Computed values

Q: What does r2SCAN give for the neutral Hᵢ defect in potassium thallium chloride (KTlCl₂) [R3̄m, #166] (supercell of 28 atoms)?
A: The maximum change in position of a host atom is 0.138 Å.

Q: What does r²SCAN+SOC give for the neutral Va_Ti defect in hafnium titanium nitride (HfTi₄N₄) [I4/m, #87] (36-atom host supercell, chemical potentials taken from the elemental phases) (remark: doubtful: it includes the strain energy of another functional's geometry)?
A: The formation energy is 3.25 eV.

Q: What does rev-vdW-DF2 give for a sheet of Sn2Se3Te [Pm] (1 layer) (remark: doubtful)?
A: The electron affinity (EA) is 5.66 eV.

Task: estimate the HISS result for the (100) face of Sr₂SiO₄ [P2₁/m, #11] (t_film = 10.4 Å).
Answer: theoretical minimum vertical band gap 5.412 eV

Q: What does BEEF-vdW give for the (001) face of Ta₁₀W intermetallic [C2/m, #12] (t_film = 6.2 Å)?
A: The electronic DOS in a window of about ±0.2 eV centered on the Fermi energy is 1.166 states/eV per atom.

When AgSbS2 (miargyrite, monoclinic, Cc) is measured, the band gap is 1.72 eV (powder, diffuse reflectance spectroscopy).
Task: estimate the HSEsol result for AgSbS₂ [P2/c, #13].
Answer: theoretical minimum vertical band gap 1.308 eV

Task: estimate the LDA result for the (110) face of post-perovskite MgGeO₃ (t_film = 8.1 Å).
Answer: electron affinity (EA) 4.26 eV

Q: What does PET-OMat-S (machine-learned potential) give for the (100) face of ordered Hf₀.₅Ti₀.₅S₂ [P2₁, #4] (t_film = 11.6 Å)?
A: The surface energy is 0.39 J m-2.

Q: What does PET-OMAD-S (machine-learned potential) give for cesium rubidium gold chloride (CsRbAuCl) [R3m, #160]?
A: The bulk modulus K is 13 GPa.

Task: estimate the vdW-DF result for the Pd_Li defect (site 1 of 3) in beta-Li₃TaO₄ (sublattice concentration 1/12).
Answer: net spin magnetic moment per cell 1 Bohr magnetons and largest atomic spin magnetic moment 0.686 Bohr magnetons

Task: estimate the LDA result for the neutral Va_Ga defect (site 2 of 2) in indium gallium aluminum arsenide (InGa₃Al₄As₈) [C2, #5] (32-atom host supercell, chemical potentials taken from the elemental phases) (remark: doubtful: it includes the strain energy of another functional's geometry).
Answer: formation energy 3.44 eV

Task: estimate the MACE-MPA-0 (machine-learned potential) result for potassium strontium cadmium oxide (K₂SrCd₂O₄) [C2/m, #12].
Answer: bulk modulus K 43 GPa

Task: estimate the PBEsol result for the (110) face of Pt₃Ni₂Au intermetallic [P4/mmm, #123] (t_film = 7.7 Å).
Answer: work function φ 5.44 eV

Q: What does SevenNet-0 (machine-learned potential) give for VIr2Te6 [C2/m]?
A: The polycrystalline shear modulus in the Voigt-Reuss-Hill approximation is 14.86 GPa, the isotropic Young's modulus in the Voigt–Reuss–Hill (VRH) scheme is 40.69 GPa, the Poisson's ratio (Voigt–Reuss–Hill average) is 0.369, the longitudinal sound velocity vl (polycrystalline) is 2.862 km/s, the polycrystalline shear wave velocity is 1.303 km/s and the Debye temperature from elastic constants is 148.9 K.

Task: estimate the TM result for SnGeS2SeTe [P1].
Answer: theoretical VBM–CBM gap 0.00 eV

Q: What does r2SCAN give for a neutral Ag-on-K antisite in K2AgCoH6 [P-3m1] (30-atom cell)?
A: The theoretical widest DOS gap near the Fermi level EF is 2.010 eV and the theoretical occupied-unoccupied gap is 2.010 eV.

Task: estimate the PBEsol result for sodium copper chromium telluride (Na₂Cu₂CrTe₄) [C2/m, #12].
Answer: longitudinal sound velocity vl (polycrystalline) 2.985 km/s, polycrystalline shear wave velocity 1.436 km/s and Debye temperature from elastic constants 167.7 K

Task: estimate the BLYP result for the (110) face of cobalt nickel silicide (CoNi₃Si₄) [Pmc2₁, #26] (t_film = 8.5 Å).
Answer: work function φ 4.13 eV

Q: What does PBEsol give for the neutral Va_Ca defect (next to 1 As, 3 Br and 2 P) in Ca₄PAsBr₂ [P2/m, #10] (supercell of 32 atoms)?
A: The net spin magnetic moment per cell is 1.955 Bohr magnetons and the largest atomic spin magnetic moment is 0.178 Bohr magnetons.

Q: What does PBEsol give for Sr [Im3̄m, #229]?
A: The electronic DOS in a window of about ±0.2 eV centered on the Fermi energy is 1.140 states/eV per atom and the average electron speed at the Fermi level is 2.863 10⁵ m/s.

Q: What does r²SCAN+rVV10 give for the (010) surface of Ba4Ag2O [P21/m] (11.7 Å film)?
A: The electronic DOS in a window of about ±0.2 eV centered on the Fermi energy is 0.708 states/eV per atom.

Q: What does SG4 give for the neutral Va_Na defect in Na₂PbGeSe₄ [Cm, #8] (supercell of 32 atoms)?
A: The theoretical widest DOS gap near the Fermi level EF is 1.478 eV and the theoretical occupied-unoccupied gap is 0.000 eV.

Q: What does r²SCAN+D3(BJ) give for the neutral Csᵢ defect in cesium tin chloride (Cs₂SnCl₆) [P3̄m1, #164] (27-atom host supercell, chemical potentials taken from the elemental phases) (remark: doubtful: it includes the strain energy of another functional's geometry)?
A: The formation energy is -1.32 eV.

Q: What does MACE-MPA-0 (machine-learned potential) give for Nb2AlCo5 [C222]?
A: The ω_max(Γ) of the simulation cell is 325.2 cm-1 and the mixing energy relative to NbAl₃ and NbCo₃ in the I4/mmm structure is -26.09 meV/atom.